Calculated properties

[r²SCAN] Ni5Co (P4/mmm), +1% (001) biaxial strain: V/N = 10.6 A^3/atom
[SOGGA] Al2B5N4P3 (R3m): density of states within about 0.4 eV of the Fermi energy = 0.113 states/eV per atom
[HISS] ZrHfSe2Te2 (P2/m): theoretical smallest valence-to-conduction band gap at the same k-point = 0.536 eV
[HSEsol] Yb2NiPdSb2 (P-4m2), on the lattice of Yb2PdPtSb2: theoretical band-gap energy = 0.00 eV
[HSE06] Mo6CoTa2 (C2/m): density of states within about 0.2 eV of the Fermi energy = 0.523 states/eV per atom, spin polarization near EF = 12.85 %, maximum site-projected spin moment = 2.115 μB
[rev-vdW-DF2] MgO (Fm-3m): V/N = 9.4 A^3/atom [experiment: volume = 9.35 Å³/atom (300 K, diffraction)]
[HSE06] CsB3S5 (P1) (remark: doubtful): hole effective mass (harmonic mean over directions) = 2.264 m_0
[GGA-PBEsol] Mg3Cd3S2Te4 (P3m1) (remark: without LO-TO splitting): top zone-centre optical mode = 367 cm^-1
[GGA-PBEsol] SrCu2O3 (Cmmm), -1.5% uniaxial strain along [001]: density of states within about 0.2 eV of the Fermi energy = 0.313 states/eV per atom, E_strain = 1.126 meV atom⁻¹, axial stress under uniaxial loading (tensile positive) = -1.498 GPa
[N12] ZnSe (R3m): hole effective mass (harmonic mean over directions) = 0.265 m_0 [experiment: ZnSe (zincblende, F-43m): hole mass = 0.6 m_e (300 K)]
[rev-vdW-DF2] Ti3SeTe5 (P3m1): density = 6.184 g/cm^3, average nearest-neighbor distance ⟨dNN⟩ = 2.720 Å, cell length a = 3.709 Å, c = 19.40 Å, average Ti-site bond length (6 nearest neighbors) = 2.733 Å
[PBEsol+DMFT] Nb2ZrC2 (Immm): maximum dynamically screened moment of a d shell in the paramagnetic state = 0.055 μB, maximum equal-time d-shell moment = 1.673 μB, quasiparticle mass renormalisation = 1.058
[HSE06] HgCu2SiSeTe3 (Cm), biaxially strained by +3% in the (100) plane, cell otherwise fixed: theoretical band-gap energy = 0.55 eV
[r²SCAN] Ni7Pt (P-6m2), -1.2% (0001) biaxial strain: magnetic moment = 0.67 μB/atom
[r²SCAN] Sr2NCl (R-3m) (remark: doubtful): hole effective mass (harmonic mean over directions) = 2.717 m_0
[SevenNet-0 (machine-learned potential)] Al8Ru2Ni3Rh3 (P4/mmm), +0.5% (001) biaxial strain: E_strain = 0.279 meV atom⁻¹, mean in-plane normal stress in the tension-positive convention = 0.663 GPa